| Crystal | Symmetry | Functional | Volume per atom [Å³ per atom] | experiment |
|---|---|---|---|---|
| monoclinic VNi5 | C2/m | SevenNet-0 (machine-learned potential) | 10.9 | - |
| monoclinic InAl4AsSbP3 | Cm | HSE | 23.5 | - |
| tetragonal CaFePC | P4/nmm | r2SCAN+rVV10 | 14.5 | - |
| tetragonal Co2PtNi2Al5 | P4/mmm | GGA-PBEsol | 12.1 | - |
| monoclinic Pt2Te3 | C2/m | GGA-PBEsol | 23.4 | Pt2Te3 (R-3m): volume = 23.54 Å³/atom (diffraction) |
| PtIn5 | P21/m | PET-OMat-S (machine-learned potential) | 24.6 | - |
| hexagonal La6CoSn2 | P-62m | PET-OMat-S (machine-learned potential) | 30.8 | - |
| monoclinic Ti3Mo5 | C2/m | GGA-PBEsol | 15.3 | - |
| cubic Ba4Sr4SiGe3 | P-43m | PET-MAD-S 1.6 (machine-learned potential) | 39.8 | - |
| orthorhombic Ca2BN2F | Pnma | GGA-PBEsol | 13.6 | volume = 13.91 Å³/atom (diffraction) |
| orthorhombic ScNiGa2 | Cmcm | PET-OMat-S (machine-learned potential) | 15.7 | volume = 15.59 Å³/atom (diffraction) |
| monoclinic ZrSnPtSe6 | Cm | r2SCAN+rVV10 | 24.4 | - |
| HfZrTiNi4As3P | Pm | SevenNet-0 (machine-learned potential) | 15.4 | - |
| monoclinic Sr5N2S2 | C2/m | PET-OMat-S+D3(BJ) (machine-learned potential) | 24.8 | - |
| cubic AlSb | - | GGA-PBEsol | 29.3 | volume = 28.86 Å³/atom (diffraction) |
| TaWS3Te | Cm | optB88-vdW | 21.2 | - |